Computed values

1. tetragonal Hf₂TaC₃ (space group I4/mmm): r²SCAN volume 12.0 Å³/atom
2. monoclinic NaCrV₄O₁₂ (space group C2/c): r²SCAN+U volume 11.2 Å³/atom
3. triclinic BeTh₄Zr₂Cl₁₂ (space group P-1): r²SCAN+rVV10 volume 27.6 Å³/atom
4. orthorhombic IrCuGe₂ (space group Pmc2₁): r²SCAN volume 15.2 Å³/atom
5. rhombohedral Pb₃Ir₂Te₃ (space group R-3): r²SCAN+rVV10 volume 27.2 Å³/atom
6. monoclinic Cs₃InTa₂F₁₄ (space group P2₁/m): r²SCAN volume 20.0 Å³/atom
7. ZrSi (space group Cmcm), no spin: r²SCAN volume 18.2 Å³/atom; vs experiment: ZrSi (Pnma): volume 17.41 Å³/atom (diffraction)
8. cubic ZnGa₂₆N₂₇ (space group F-43m): r²SCAN volume 11.4 Å³/atom